{"compound": "MgCd3Se4", "space_group": "P3m1", "method": "DFT (PBEsol)", "V/N [Å3/atom]": 27.6}
{"compound": "ZrCuAl2", "space_group": "P4/mmm", "method": "r2SCAN meta-GGA", "V/N [Å3/atom]": 16.2}
{"compound": "Mg4ZnS5", "space_group": "I-4m2", "method": "r2SCAN+rVV10", "E_form [eV atom⁻¹]": -1.56}
{"compound": "GaAl2P3", "space_group": "C222", "method": "PET-OMAD-S (machine-learned potential)", "G_Hill [GPa]": 43.42, "Hill-averaged Young's modulus [GPa]": 110.6, "Hill-averaged Poisson ratio": 0.273, "calculated Vickers hardness (empirical relation) [GPa]": 6.557, "polycrystalline longitudinal sound velocity [km s⁻¹]": 6.874, "transverse wave speed cT in a polycrystalline solid [km s⁻¹]": 3.840}
{"compound": "GeSi5N8", "space_group": "F-43m", "system": "at 6 GPa", "method": "G0W0+BSE", "589 nm refractive index with excitonic contributions included": 2.263}
{"compound": "SnGe3C2", "space_group": "P3m1", "system": "+1.6% biaxial strain in the (0001) plane", "method": "HSE06 hybrid DFT", "computed energy band gap [eV]": 0.00}
{"compound": "La2GaTe", "space_group": "P4/mmm", "method": "TM", "density of states within about 0.2 eV of the Fermi energy [states/eV per atom]": 0.776, "mean Fermi velocity ⟨vF⟩ [10⁵ m/s]": 3.310}
{"compound": "Ba3In2O6", "space_group": "I4/mmm", "system": "shear strain of +3% between the [110] and [001] directions", "method": "DFT (PBEsol)", "total energy per atom referenced to zero strain [meV per atom]": 1.851, "shear stress component [GPa]": 1.160}
{"compound": "LiMoOsAl", "space_group": "F-43m", "method": "PET-OMat-S (machine-learned potential)", "incompressibility [GPa]": 182}
{"compound": "D0a TiCu3", "method": "PET-OMAD-S (machine-learned potential)", "remark": "without LO-TO splitting", "maximum zone-center phonon frequency (no LO-TO splitting) [cm⁻¹]": 268}
{"compound": "HfZrNi4B4", "space_group": "Cmmm", "system": "shear strain of +3.6% between the [001] and [010] directions", "method": "DFT (PBEsol)", "density of states within about 0.2 eV of the Fermi energy [states/eV per atom]": 0.535, "total energy per atom referenced to zero strain [meV per atom]": 7.085, "shear stress component [GPa]": 6.352}
{"compound": "Y2TiNbGe2", "space_group": "P-4m2", "method": "DFT (PBEsol)", "direction-averaged resistivity scaling figure of merit (ρ0λ) [10⁻¹⁶ Ω m²]": 19.36, "ρ0λ within the basal plane [10⁻¹⁶ Ω m²]": 15.15, "ρ0λ along c [10⁻¹⁶ Ω m²]": 43.68, "Hill-averaged Poisson ratio": 0.290}
{"compound": "BeCuAgGeS4", "space_group": "I-4", "method": "MACE-MPA-0 (machine-learned potential)", "wavenumber of the lowest-lying optical phonon at the Brillouin zone centre (negative if imaginary) [cm⁻¹]": 64.44}
{"compound": "In5P4Sb", "space_group": "I-4m2", "system": "(001) plane strained biaxially by -1%", "method": "DFT (PBEsol)", "remark": "without LO-TO splitting", "maximum zone-center phonon frequency (no LO-TO splitting) [cm⁻¹]": 320}
{"compound": "KTlPb2Cl6", "space_group": "R3", "system": "biaxially strained by +3% in the (10-10) plane, cell otherwise fixed", "method": "DD-RSH-CAM", "computed energy band gap [eV]": 5.07}
{"compound": "HfS2", "space_group": "R-3m", "system": "+1% uniaxial strain along [0001]", "method": "r2SCAN+D3(BJ)", "V/N [Å3/atom]": 22.9}
{"compound": "Ta2NbIn", "space_group": "P4/mmm", "system": "on the lattice of Zr2NbIn", "method": "r2SCAN meta-GGA", "density of states within about 0.2 eV of the Fermi energy [states/eV per atom]": 0.552, "free-carrier plasma energy averaged over all directions [eV]": 3.564, "intraband plasma energy for polarisation parallel to the basal plane [eV]": 4.014, "direction-averaged resistivity scaling figure of merit (ρ0λ) [10⁻¹⁶ Ω m²]": 17.19, "ρ0λ within the basal plane [10⁻¹⁶ Ω m²]": 13.73}
{"compound": "CdHg2STe2", "space_group": "C222", "method": "HSE06 hybrid DFT", "V/N [Å3/atom]": 28.5}
{"compound": "Ta3VW2C3", "space_group": "P3m1", "method": "r2SCAN+rVV10", "density of states within about 0.2 eV of the Fermi energy [states/eV per atom]": 0.375}
{"compound": "half-Heusler TiPtGe", "space_group": "F-43m", "system": "-1.5% biaxial strain in the (110) plane", "method": "SCAN+rVV10", "computed smallest direct gap [eV]": 2.002}
{"compound": "8H-zinc sulfide", "system": "P = 12 GPa", "method": "r2SCAN meta-GGA", "V/N [Å3/atom]": 17.4, "observed": "ZnS (8-layer polytype, P63mc) at ambient pressure: volume 19.71 Å³/atom (diffraction)"}
{"compound": "TlKF2", "space_group": "R-3m", "method": "HSE06 hybrid DFT", "computed energy band gap [eV]": 4.66}
{"compound": "Ag2MnSnSe4", "space_group": "I-42m", "system": "on the lattice of Ag2CdSnSe4", "method": "DFT (PBEsol)", "remark": "without LO-TO splitting", "maximum zone-center phonon frequency (no LO-TO splitting) [cm⁻¹]": 204}
{"compound": "ScInN2", "space_group": "R3m", "system": "under uniaxial strain of +0.75% in the [0001] direction", "method": "PET-MAD-S 1.6+D3(BJ) (machine-learned potential)", "V/N [Å3/atom]": 15.0}
{"compound": "AgAl5", "space_group": "Pmmm", "method": "HSE06 hybrid DFT", "remark": "doubtful: the k-mesh, or the interpolation on it, may be too coarse", "density of states within about 0.2 eV of the Fermi energy [states/eV per atom]": 0.278}
{"compound": "NaAg3TiSe4", "space_group": "P-43m", "method": "DFT-LDA", "V/N [Å3/atom]": 24.7}
{"compound": "Be2SeS", "space_group": "Imma", "method": "HSE06+D3", "crystal density [g/cm³]": 3.067, "average nearest-neighbour interatomic distance [Å]": 2.141, "a-axis lattice constant [Å]": 4.973, "b [Å]": 4.993, "length of lattice vector c [Å]": 11.26, "mean nearest-neighbour (NN) distance of selenium for a coordination number of 4 [Å]": 2.242}
{"compound": "YCdGa", "space_group": "P63mc", "system": "at 4 GPa", "method": "HSE06 hybrid DFT", "wavenumber of the lowest-lying optical phonon at the Brillouin zone centre (negative if imaginary) [cm⁻¹]": 102.2}
{"compound": "Zr4NiCu", "space_group": "I422", "method": "WC", "remark": "doubtful: it includes the strain energy of another functional's geometry", "E_form [eV atom⁻¹]": -0.24}
{"compound": "Ra2LaRuO6", "space_group": "Fm-3m", "method": "HSE06 hybrid DFT", "remark": "not the ground state", "crystal density [g/cm³]": 8.185, "average nearest-neighbour interatomic distance [Å]": 2.212, "a-axis lattice constant [Å]": 8.615, "average distance from the Ru site to its 6 nearest neighbors [Å]": 1.951}
{"compound": "ZnC2N2S2", "space_group": "C2/m", "method": "MVS", "electron effective mass m* [m0]": 1.08}
{"compound": "Zr2NbTaN4", "space_group": "Pmm2", "method": "r2SCAN+rVV10", "V/N [Å3/atom]": 11.3}